First-principles data

r2SCAN meta-GGA predicts that B2 CaPd has a density of states N(E) averaged over approximately EF ± 0.2 eV of 0.343 states/eV per atom, a mean magnitude of the group velocity on the Fermi surface of 7.054 10⁵ m/s, a G_VRH of 21.74 GPa, a Hill-averaged Young's modulus of 58.29 GPa, an elastic constant C11 of 82.02 GPa and an elastic constant C12 of 50.53 GPa.
DFT (PBEsol) gives gamma-AlTi a min. optical phonon freq. at Γ (imag. as negative) of 270.4 cm⁻¹, a phonon-limited in-plane resistivity ρab at 300 K of 16.74 μΩ cm, a c-axis electron-phonon resistivity at 300 K of 31.46 μΩ cm, an electron-phonon coupling strength λ of 0.439 and an electron mean free path (EMFP) at 300 K of 5.095 nm. In experiments on AlTi (phase not stated), the resistivity is 48.5 μΩ cm (fused sample).
DFT-LDA gives Nb in Im-3m (+1.5% biaxial strain in the (001) plane) a calculated electronic band gap of 0.00 eV. In the lab, unstrained Nb (Im-3m) shows a band gap of 0 eV (a metal, no gap).
DFT (PBEsol) gives cubic AlP a ρ of 2.350 g/cc, a mean nearest-neighbour (NN) spacing of 2.369 angstrom, a unit-cell edge length a of 5.471 angstrom and a ⟨dNN⟩ (P site, 4-fold coordination) of 2.369 angstrom. Measurements on it find a density of 2.4 g/cm³ (cubic, 300 K) and a = 5.467 Å.
HSE06@PBE predicts that rock salt SeSr has a calculated electronic band gap of 3.08 eV. As measured, it has a band gap of 3.81 eV (NaCl type, single crystal, 2 K, indirect, X conduction band to Γ valence band).
r2SCAN meta-GGA gives L11 CuPt (at 5 GPa) a mean magnitude of the group velocity on the Fermi surface of 8.165 10⁵ m/s, a Drude plasma energy ħω_p averaged over directions of 7.301 eV, an unscreened plasma energy in the basal plane of 8.174 eV, a directionally averaged resistivity–mean free path product of 8.055 10⁻¹⁶ Ω m², a ρ0λ within the basal plane of 6.527 10⁻¹⁶ Ω m² and a bulk resistivity × MFP, c direction of 15.14 10⁻¹⁶ Ω m².
DFT (PBEsol) predicts that fcc Pt (+3% biaxial strain in the (001) plane, other dimensions held) has an electron-phonon resistivity at 300 K of 12.1 μΩ cm. Measurements on unstrained Pt (Fm-3m) find a resistivity of 10 μΩ cm (293 K, wire).
DFT (PBEsol) gives MgTe in Cmc21, No. 36 a compression modulus of 36 GPa.
MACE-MPA-0 (machine-learned potential) gives alpha-Zr in P63/mmc, No. 194 a cell volume per atom of 23.5 A^3/atom. Experimentally, it has a volume of 23.28 Å³/atom (diffraction).
DFT (PBEsol) predicts that rock salt SbSc in Fm-3m, No. 225 has a νH of 0.283, a polycrystalline P-wave velocity of 4.634 km s⁻¹, a polycrystalline transverse sound velocity of 2.549 km s⁻¹ and an elastic-constant Debye temperature TD of 291.5 K.
GW (G₀W₀@PBE) predicts that rock salt FNa in Fm-3m, No. 225 (+2% uniaxial strain along [111], other dimensions held) has a calculated Eg^dir of 10.42 eV. In experiments on unstrained FNa (Fm-3m), the band gap is 11.5 eV.
GFN1-xTB (tight binding) gives GeSi in P-3m1, No. 164 (+3.6% uniaxial strain along [0001], other dimensions held) an energy relative to the unstrained structure of 13.12 meV atom⁻¹ and a stress along the uniaxial loading direction (positive for tension) of 4.811 GPa.
HSE06 hybrid DFT predicts that AlLiSi in F-43m, No. 216 (-2% biaxial strain in the (110) plane) has a calculated Eg^dir of 2.082 eV.
DFT-LDA gives 2H-SZn (remark: without LO-TO splitting) a highest phonon wavenumber at q = 0 (without LO–TO splitting) of 349 cm⁻¹. Experiment gives SZn (F-43m) a highest zone-centre phonon of 277 cm⁻¹ (Raman scattering at room temperature).
PBEsol on HSE06 bands + spin-orbit coupling predicts that wurtzite GaP has a c-axis hole mobility at 300 K of 171.0 cm2/V·s. As measured, GaP (F-43m) has a hole mobility of 150 cm²/(V s) (300 K, handbook's upper value for pure samples).
DFT (PBE) predicts that Cl3HLi4 in Pm-3m, No. 221 has a compression modulus of 31 GPa.